Simulation summary

Task: estimate the r²SCAN result for PbBrCl (Cmmm) (at the lattice parameters of CaBrCl).
Answer: calculated E_gap 2.7 eV

Task: estimate the BEEF-vdW result for Al₂Cr₄SiC (P-6m2).
Answer: net magnetization 0.3 μB/atom

Q: What does GGA-PBEsol give for Ni₂RhCr (F222) (-1.2% isotropic strain within the (001) plane) (remark: doubtful: it relaxed to a cell whose proportions differ from the given one's by over 8%)?
A: The DOS within ~0.4 eV of EF is 1.208 states/eV per atom, the maximum local spin moment is 1.346 μB and the average in-plane normal stress (+ tensile, − compressive) is -4.550 GPa.

Q: What does WC give for CoPtO₂ delafossite?
A: The DOS within ~0.2 eV of EF is 0.175 states/eV per atom and the average Fermi velocity is 6.099 10⁵ m/s.

Task: estimate the HSE result for SrNa₂Se₂ (P-3m1) (-1% isotropic strain within the (11-20) plane).
Answer: calculated direct gap Eg,dir 3.364 eV, E(ε) − E(0) 1.344 meV/atom and average in-plane normal stress (+ tensile, − compressive) -0.662 GPa

Task: estimate the HSE result for TiSrBaS₄ (I4mm).
Answer: calculated direct gap Eg,dir 0.818 eV

Q: What does HSE give for ordered Hf₀.₅Zr₀.₅O₂ (Cmmm)?
A: The calculated density is 7.346 g/cm³, the ⟨dNN⟩ is 2.083 angstrom, the unit cell dimension a is 6.830 angstrom, the lattice parameter b is 6.847 angstrom, the c is 3.226 angstrom and the mean distance d_avg of the 6 nearest atoms from the Zr site is 2.098 angstrom.

Q: What does DFT-LDA give for IrCu11 (P-62m) (+1.5% biaxial strain in the (11-20) plane)?
A: The DOS within ~0.4 eV of EF is 0.424 states/eV per atom.

Task: estimate the r²SCAN result for AlNi₂Nb (P4/mmm).
Answer: second-order elastic constant C33 278.3 GPa, second-order elastic constant C44 130.3 GPa, Poisson's ratio νH in the Hill approximation 0.302, longitudinal wave velocity of the polycrystalline aggregate 6.352 km s⁻¹, isotropic aggregate VS 3.383 km s⁻¹ and ΘD (elastic) 480.5 K
Experimentally, AlNi2Nb (Heusler, Fm-3m) has a Debye temperature of 300 K.

Q: What does HSE give for FeScLa₂O₆ (P-6m2)?
A: The calculated E_gap is 2.2 eV.

Q: What does PET-OMat-S (machine-learned potential) give for Cu2CdSiS4 (Ama2)?
A: The G_VRH is 14.56 GPa, the VRH Young's modulus is 39.94 GPa, the max. Γ phonon freq. (computed cell) is 487.7 1/cm, the energy per atom referenced to the I-42m atomic arrangement is 140.9 meV/atom, the Poisson's ratio νH in the Hill approximation is 0.372 and the longitudinal wave velocity of the polycrystalline aggregate is 4.223 km s⁻¹.

Task: estimate the GGA-PBEsol result for BiCaBaBr (R-3m) (at the lattice parameters of BaCaSbBr).
Answer: electron effective mass m* 0.64 m_0

Q: What does GGA-PBEsol give for AlCoRhMn (P-42m)?
A: The net magnetization is 1.0 μB/atom.

Q: What does MACE-MPA-0 (machine-learned potential) give for ordered Ge₀.₂₅Si₀.₇₅ (Pmmn)?
A: The cell volume per atom is 21 Å3/atom.

Task: estimate the r²SCAN result for tetragonal IrTi (-1.6% strain applied along the [001] axis).
Answer: unit cell dimension a 2.937 angstrom, c 3.432 angstrom, calculated density 13.47 g/cm³, ⟨dNN⟩ 2.694 angstrom, shortest Ir–neighbor distance in the first coordination shell 2.694 angstrom and longest center-to-vertex distance in the Ir coordination polyhedron 2.937 angstrom
In experiments on unstrained IrTi (P4/mmm), a = 2.925, c = 3.446 Å (diffraction).

Q: What does vdW-DF-C09 give for Cs₄HClBr₂ (P2/m) (remark: doubtful)?
A: The direction-averaged hole mass mh (harmonic mean) is 2.696 m_0.

Q: What does GW (G0W0 from PBE) give for MgHCl (P6₃/mmc)?
A: The calculated direct gap Eg,dir is 5.585 eV.

Q: What does TASK give for VCo6Ge (P4/mmm) (-1% biaxial strain in the (001) plane) (remark: doubtful)?
A: The net magnetization is 0.8 μB/atom.

Q: What does HSE give for TiPdS2 (P-6m2)?
A: The enthalpy of formation is -1.0 eV per atom.

Q: What does vdW-DF-cx give for Zr₄AgC₂Bi (P-6m2)?
A: The cell volume per atom is 18 Å3/atom.

Task: estimate the GGA-PBEsol result for BiNbO4 (C2/c) (+0.75% biaxial strain in the (010) plane).
Answer: E(ε) − E(0) 1.200 meV/atom and average in-plane normal stress (+ tensile, − compressive) 2.122 GPa

Q: What does r²SCAN+rVV10 give for Ru₂CoSb (Fm-3m) (+3% isotropic strain within the (111) plane)?
A: The calculated E_gap is 0.0 eV.

Q: What does optB88-vdW give for rhombohedral graphite (C) (-1.5% strain applied along the [11-20] axis)?
A: The cell volume per atom is 9 Å3/atom.
Measurements on unstrained C (R-3m) find a volume of 8.74 Å³/atom (diffraction).

Q: What does r²SCAN give for WCrN₂ (Pmm2) (-1.6% isotropic strain within the (001) plane)?
A: The unit cell dimension a is 2.712 angstrom, the lattice parameter b is 2.743 angstrom, the c is 4.853 angstrom, the calculated density is 12.14 g/cm³, the ⟨dNN⟩ is 2.088 angstrom and the shortest W–neighbor distance in the first coordination shell is 2.115 angstrom.

Task: estimate the HSE06+D3 result for C₁₆H₄Cl₄N₄ (P-1) (at a pressure of 2 GPa).
Answer: electron effective mass m* 1.93 m_0

Task: estimate the r²SCAN result for GaAlZr₆N₂ (Amm2).
Answer: enthalpy of formation -1.2 eV per atom

Task: estimate the HSE result for AlGaBSb₃ (Cc) (P1 atomic arrangement with 71% mixed pairs).
Answer: energy per atom referenced to the Cm atomic arrangement -19.58 meV/atom and direction-averaged hole mass mh (harmonic mean) 0.193 m_0

Task: estimate the GGA-PBEsol result for Pb₃MgS₃Se (R3m).
Answer: G_VRH 30.66 GPa, VRH Young's modulus 78.96 GPa, second-order elastic constant C11 94.36 GPa, second-order elastic constant C12 41.14 GPa and second-order elastic constant C13 47.95 GPa

Q: What does r²SCAN+D3(BJ) give for C₆N₄ (Pm-3m)?
A: The calculated E_gap is 3.6 eV.

Task: estimate the HSE12s result for Mg4BC (P-3m1) (P-3m1 order with 100% unlike pairs).
Answer: calculated E_gap 0.0 eV

Task: estimate the GGA-PBEsol result for TiWRu3Al3 (Pmm2).
Answer: cell volume per atom 14 Å3/atom

Task: estimate the MS2 result for CuSrSeF (P4/nmm) (+0.75% isotropic strain within the (001) plane).
Answer: photon energy at which the absorption coefficient reaches 10 μm⁻¹ 2.768 eV, R at 589 nm 21.91 %, index of refraction at 589 nm 2.750, extinction coefficient k at 589 nm 0.152, index of refraction at 193 nm 2.447 and extinction coefficient k at 193 nm 1.946